SrAlSi (P-6m2), (11-20) surface, 6.4 Å film
functional: WC
remark: doubtful: it includes the strain energy of another functional's geometry
surface energy γ: 1.01 J m-2

Janus SnSSe (P3m1, trigonal)
functional: HSEsol
calculated E_gap: 1.39 eV
experimental value: SnSSe (alloy, P-3m1): band gap = 1.59 eV (nanostructure, diffuse reflectance)

MgZn3S2Se2 (P3m1), (11-20) surface, 4.0 Å film
functional: PW91
remark: doubtful: it includes the strain energy of another functional's geometry
surface energy γ: 0.34 J m-2

Al2PAs(11-20) surface (R3m, rhombohedral), 5.9 Å thick
functional: LDA
CBM depth below vacuum: 5.26 eV

bcc gold(001) surface, 11.6 Å thick
functional: PBE
work function φ: 4.92 eV
experimental value: Au (fcc, Fm-3m): work function = 5.47 eV (single crystal, (001) face)

L12 TiPd3
functional: PBEsol
average volume per atom: 14.4 Å³/atom
experimental value: volume = 13.94 Å³/atom (diffraction)

WMo3S2Te6 (Pm, monoclinic)
functional: rev-vdW-DF2
average volume per atom: 23.6 Å³/atom

NbSi3C4 (P3m1, trigonal), neutral missing Si atom (site 3 of 3), 32-atom host supercell
functional: r2SCAN
density of states N(E) averaged over approximately E_F ± 0.4 eV: 0.261 states/eV per atom

WNbS2Se2 (P3m1, trigonal), Bi replacing Nb, 1 out of 4
functional: PBE+D3(BJ)
substitution energy: 4.64 eV

MgZn3O4(010) surface (Amm2, orthorhombic), 4.0 Å thick
functional: PBE
average nearest-neighbor distance: 1.924 Å
separation of the film's two opposite outermost atomic planes: 2.757 Å
minimum interatomic distance: 1.878 Å

TaVO5 (P21/m), (010) surface, 3.7 Å film
functional: vdW-DF2
IP: 7.05 eV

HfZr5CN5 (Cm, monoclinic)
functional: PET-MAD-S 1.6 (machine-learned potential)
compression modulus: 209 GPa

MgLiBi(110) surface (F-43m, cubic), 4.6 Å thick
functional: PBEsol
remark: doubtful: the cells may differ in a second way, such as a distortion that only some of them made, so their differences needn't come from the stated change
surface energy γ: 0.26 J m-2

NiAg (P-6m2), (11-20) surface, 5.4 Å film
functional: PBEsol
work function φ: 4.44 eV

hexagonal close-packed nickel
functional: PBEsol
density of states N(E) averaged over approximately E_F ± 0.2 eV: 1.965 states/eV per atom
spin polarisation near the Fermi level: -82.56 %
largest local magnetic moment (spin contribution): 0.652 μB
experimental value: Ni (fcc, Fm-3m): ordered moment = 0.6 μB (for Ni, 0 K, neutron diffraction)

quartz (silicon(IV) oxide) (P3221, trigonal), (0001) face, 5.5 Å thick
functional: PBEsol
CBM depth below vacuum: 4.74 eV
experimental value: SiO2 (phase not stated): electron affinity = 0.9 eV